Simulation summary

At the r²SCAN level, monoclinic Hf<sub>2</sub>Nb<sub>2</sub>C<sub>3</sub> (hafnium niobium carbide) (C2/m) shows an enthalpy of formation of -0.85 eV atom⁻¹. At the Boltzmann equation in r2SCAN level, cubic SnS<sub>2</sub> (tin disulfide) (Fd-3m) shows a relative coherence contribution to the lattice thermal conductivity at 300 K (BTE, r2SCAN) of 5.00 %, a lattice thermal conductivity anisotropy ratio κ<sub>max</sub>/κ<sub>min</sub> at 300 K (BTE, r2SCAN) of 1.00, a r2SCAN BTE phonon thermal conductivity κ<sub>ph</sub> in the direction of poorest heat conduction at 300 K of 6.50 W m-1 K-1, a mode-averaged phonon linewidth normalized by frequency at 300 K with the r2SCAN meta-GGA of 1.9 % and a r2SCAN direction-averaged lattice thermal conductivity κ<sub>L</sub> at 300 K of 6.5 W m-1 K-1. When SnS2 (P-3m1) is measured, the thermal conductivity is 3.45 W/(m K) (nanostructure, 16 nm, in the basal plane, 295 K, microfabricated thermoelectric measurement platform).